Computed values

Crystal & Space group & Case & Theory & Remark & Result & experiment \\
\hline
Ge$_{8}$Se$_{7}$Te & C2/m & - & PET-OMAD-S (machine-learned potential) & - & B$_{0}$ 61 GPa & - \\
KCdBi & P4/nmm & on the lattice of KMgBi & DFT-PBEsol & - & lowest ω$_{opt}$(Γ) (< 0 if imaginary) 26.51 cm-1 & - \\
InGaP$_{2}$ & P3m1 & biaxially strained by +0.8% in the (0001) plane & DFT-PBE & - & V/N 23.9 Å³/atom & - \\
CuHfF$_{6}$ & P-1 & - & DFT-PBEsol & - & formation enthalpy -2.88 eV per atom & - \\
SnPt2Se3S3 & - & sheet & HSEsol & - & theoretical energy band gap 0.71 eV & - \\
WMoSe4 & Pmn21 & - & PBE+D3(BJ) & - & ρ 8.135 g/cc; average nearest-neighbor distance 2.542 angstrom; cell length a 3.280 angstrom; unit cell dimension b 5.917 angstrom; unit-cell parameter c 12.53 angstrom; average distance from the Se site to its 3 nearest neighbors 2.566 angstrom & - \\
tetradymite-type Sb$_{2}$SeTe$_{2}$ & - & biaxially strained by +1.5% in the (0001) plane & DFT (LDA) & - & theoretical energy band gap 0.00 eV & unstrained Sb2SeTe2 (R-3m): band gap = 0.34 eV (296 K, optical transmission) \\
NbHg & Pmma & - & SevenNet-l3i5 (machine-learned potential) & doubtful: it relaxed to a cell whose proportions differ from the given one's by over 8% & formation enthalpy 0.27 eV per atom & - \\